First-principles data

| Crystal | Space group | Case | experiment | Functional | Result |
|---|---|---|---|---|---|
| tetragonal ordered Mg0.8Zn0.2O | I4/m | - | - | DFT (r2SCAN) | formation energy -2.71 eV atom⁻¹ |
| orthorhombic YAu | Cmcm | - | - | DFT (r2SCAN) | r2SCAN plasma frequency 3.82 eV; 300 K resistivity of 8-nm-wide square nanowires calculated with the r²SCAN functional 34.1 μΩ-cm; ρph(77 K) from Ziman's formula with r2SCAN 5.88 μΩ-cm; τ_Drude (300 K, r2SCAN) 11.3 fs; temperature coefficient of the phonon-limited resistivity at room temperature in r2SCAN 0.347 % per K; ρ_max/ρ_min over crystal directions in r2SCAN 1.58 |
| chalcopyrite zinc germanium arsenide | - | - | volume = 22.40 Å³/atom (diffraction) | hybrid DFT (HSE06) | average volume per atom 22.8 Å³/atom |
| Nb3B2 | P4/mbm | - | - | r²SCAN+rVV10, from the Fermi surface | average plasma frequency 4.66 eV |
| orthorhombic Mn3Se2S4 | Pbca | - | - | hybrid DFT (HSE06) | calculated band gap 1.81 eV |
| CaZnAl3 | I4mm | (110) surface | - | DFT (r2SCAN) | surface energy γ 1.11 J/m^2 |
| tetragonal AgGa2AsSe2 | I-4m2 | gap: G0W0 | - | MPB, on r²SCAN with the gap of G0W0@r²SCAN | lower wavelength bound of a waveguide's anomalous-dispersion regime 2116 nm |
| orthorhombic In2AlN3 | Cmc2_1 | - | - | r²SCANh | net magnetic moment μ 0.00 Bohr magnetons per atom |
| triclinic Sr5Mo2N7 | P-1 | (010) surface plane | - | r²SCAN+rVV10 | surface energy γ 1.07 J/m^2 |
| Lu2MgO4 | Cmcm | - | - | DFT (r2SCAN) | ρ_calc 8.39 g cm⁻³; E_compound − E_competing phases 219 meV/atom; cohesive energy (E_coh) 6.49 eV atom⁻¹ |
| half-Heusler MgAuSn | - | (110) surface plane | - | DFT (r2SCAN) | surface energy γ 0.90 J/m^2 |
| orthorhombic BaLaCuTe3 | Pnma | - | - | strained cells' levels (r²SCAN, without spin-orbit coupling) | CBM deformation potential E_def 1.7 eV |
| orthorhombic ordered TiGa1.5Al0.5 | Cmmm | - | - | DFT (r2SCAN) | λ × mean-squared phonon energy from r2SCAN (SOC correction included, if any) 157 meV²; logarithmic average phonon frequency ω_log 22.9 meV |
| tetragonal La2SnO | P4/nmm | - | - | DFT (r2SCAN) | formation energy -2.08 eV atom⁻¹ |
| rhombohedral ordered In1.5Ga0.5O3 | R-3 | - | - | HSE06, on the structure from r²SCAN, of the electrons alone, at long wavelengths | index of refraction calculated with HSE06 1.994; birefringence Δn calculated with HSE06 0.028 |
| rhombohedral CoNiSi4 | R-3m | - | - | linear response in r²SCAN | electron-phonon coupling constant λ 0.22 |